According to DFT (r2SCAN), Mg2CuZn3 (R-3m) has an enthalpy of formation of -0.20 eV/atom.

At the r2SCAN+rVV10 level, BiTeBr (P3m1) shows a conduction-band density-of-states effective mass of 0.26 m_e, a conduction band effective density of states Nc at room temperature of 3.4e+18 per cm³, an E_CB2 − E_CB1 of 0.78 eV, an effective mass of holes of 0.85 m_e, a hole DOS effective mass of 1.6 m_e and a valence-band effective DOS at room temperature of 5e+19 per cm³.

At the DFT (r2SCAN) level, WFe2 (Fd-3m) shows a magnitude of the Fe spin magnetic moment with spin-orbit coupling of 2.51 Bohr magnetons and a net μ_spin (SOC) of 4.87 μB per formula unit.

According to DFT (r2SCAN), Li5Pt2Si (P-4m2) has an occupation n_5d per Pt atom of 9.3, a normalized first moment of the occupied Pt 5d projected density of states about EF of -3.35 eV, an occupation n_3p per Si atom of 3.2 and a normalized first moment of the occupied Si 3p projected density of states about EF of -3.82 eV.

According to r2SCAN+rVV10, TaSeS (P-3m1) has a stiffness coefficient c11 of 186 GPa, a stiffness coefficient c12 of 58.2 GPa, a stiffness coefficient c13 of 8.7 GPa, a stiffness coefficient c33 of 43.8 GPa, a stiffness coefficient c44 of 10.7 GPa and a stiffness coefficient c14 of -0.5 GPa.

At the DFT (r2SCAN) level, AgPbRhF6 (P42nm) shows a minimum rhodium–fluorine bond distance d_min of 1.99 Å, a minimum silver–fluorine bond distance d_min of 2.39 Å and a minimum lead–fluorine bond distance d_min of 2.42 Å.

According to DFT (r2SCAN), Ca2Pt4GaSn3 (P-4m2) has an avg. Bader charge (Ca) of 1.47 e, an avg. Bader charge (Pt) of -1.27 e, an avg. Bader charge (Ga) of 0.47 e and an avg. Bader charge (Sn) of 0.56 e.

According to DFT (r2SCAN), NbIr6Al5 (Immm) has an avg. Bader charge (Nb) of 1.60 e, an avg. Bader charge (Ir) of -2.11 e and an avg. Bader charge (Al) of 2.21 e.

At the DFT (r2SCAN) level, TlSnF7 (P21/c) shows a Vzz(Tl) of -7.55 ×10²¹ V/m², a thallium electric field gradient (EFG) asymmetry parameter of 0.32, a Vzz(Sn) of -1.48 ×10²¹ V/m² and a tin electric field gradient (EFG) asymmetry parameter of 0.11.

According to DFT (r2SCAN), MgGa2O4 (Cm) has a rate of change of the band gap with pressure of 40.8 meV/GPa, a theoretical band gap volume deformation potential of -7.80 eV, a theoretical dE_g^dir/d ln V of -7.78 eV and a bulk modulus of 191 GPa. In experiments on MgGa2O4 (spinel, Fd-3m), the bulk modulus is 192 GPa (derived from measured elastic constants).

At the DFT (r2SCAN) level, Zr4AuInN2 (P-6m2) shows an avg. Bader charge (Zr) of 1.61 e, an avg. Bader charge (Au) of -1.50 e, an avg. Bader charge (In) of -0.97 e and an avg. Bader charge (N) of -1.98 e.

According to DFT (r2SCAN), K2PbTe3O12 (R-3m) has an avg. Bader charge (K) of 0.92 e, an avg. Bader charge (Pb) of 2.24 e, an avg. Bader charge (Te) of 3.51 e and an avg. Bader charge (O) of -1.22 e.

According to r2SCAN+rVV10, C8H6N6O5 (P-1) has an occupation n_2p per C atom of 2.6, a DOS-weighted average of E − E_VBM over occupied C 2p states of -4.74 eV, an occupation n_1s per H atom of 0.7, a DOS-weighted average of E − E_VBM over occupied H 1s states of -5.31 eV, an occupation n_2p per O atom of 4.3 and a DOS-weighted average of E − E_VBM over occupied O 2p states of -3.01 eV.

At the DFT (r2SCAN) level, Gd3Cu4Ge4 (Immm) shows a theoretical bandgap of 0.00 eV.

At the DFT (r2SCAN) level, Ru4Al3P (Pmmm) shows a hyperbolic window width of 0.00 eV and a mean imaginary part of the interband dielectric function from 800 to 2500 nm of 10.

At the DFT (r2SCAN) level, IrGe2 (C2/m) shows an occupation n_5d per Ir atom of 8.0, a normalized first moment of the occupied Ir 5d projected density of states about EF of -3.51 eV, an occupation n_4s per Ge atom of 1.4, a normalized first moment of the occupied Ge 4s projected density of states about EF of -8.92 eV, an occupation n_4p per Ge atom of 2.6 and a normalized first moment of the occupied Ge 4p projected density of states about EF of -4.35 eV.

At the r2SCAN+rVV10 level, K3CeP2S8 (P21/c) (remark: elastically unstable) shows a mass per unit volume of 2.65 g/cm³.

At the DFT (r2SCAN) level, ordered Sc4.5Al1.5N (P-3m1) shows a d ln M/d ln V of 2.90 and a bulk modulus of 92.4 GPa.

At the DFT (r2SCAN) level, PdCuAu4 (C2/m) shows a theoretical bandgap of 0.00 eV.

According to DFT (r2SCAN), Ba2Re6S11 (R-3c) has an energy above hull (E_hull) of 0.0 meV atom⁻¹, an atomisation energy per atom of 5.37 eV/atom, a mass per unit volume of 7.31 g/cm³ and an E_form (SOC) of -1.036 eV/atom.

At the DFT (r2SCAN) level, LiRhGa5 (P4/mmm) shows a ⟨V_Bader⟩(Li) of 3.4 Å³, a ⟨V_Bader⟩(Rh) of 20.1 Å³ and a ⟨V_Bader⟩(Ga) of 17.9 Å³.

At the DFT (r2SCAN) level, BaNiSi2 (R-3m) shows a N(EF) of 0.42 per eV per atom.

According to r2SCAN+rVV10, C4H5LiO2 (C2/c) has a mean atomic volume of 9.1 Å3/atom. As measured, it has a volume of 9.87 Å³/atom (294 K, diffraction).

According to r2SCAN+U+rVV10, Cs3Rb3MnCl8 (R-3m) has a net magnetization of 0.33 μB/atom.

According to DFT (r2SCAN), Mn3FeNi12 (P4/mmm) has a magnetisation μ0M of 1.44 T and a P(EF) of -36 %.

At the DFT (r2SCAN) level, Mg2Co (Fddd) shows a N(EF) of 0.30 per eV per atom.

At the DFT (r2SCAN) level, Sc3Ag2Zn4 (C2/m) shows an enthalpy of formation of -0.32 eV/atom.

At the hybrid DFT (HSE06) level, BaCaCdBr6 (P-31c) shows a theoretical minimum direct band gap of 4.87 eV, a theoretical band gap with SOC of 4.72 eV and a theoretical direct band gap with SOC of 4.72 eV.

According to DFT (r2SCAN), Ho2Cu2O2SeS (P4mm) has a minimum holmium–oxygen bond distance d_min of 2.21 Å, a minimum copper–sulfur bond distance d_min of 2.36 Å and a minimum copper–selenium bond distance d_min of 2.54 Å.

According to DFT (r2SCAN), ThPa3O8 (R-3m) has an avg. Bader charge (Th) of 2.74 e, an avg. Bader charge (Pa) of 2.70 e and an avg. Bader charge (O) of -1.36 e.

At the DFT (r2SCAN) level, NiGe14Si17 (Pm) shows an enthalpy of formation of 0.05 eV/atom.

At the DFT (r2SCAN) level, BiInO3 (Pcca) shows an absolute value of the nuclear quadrupole coupling constant of indium of 92.9 MHz and a highest In NQR frequency of 15.3 MHz.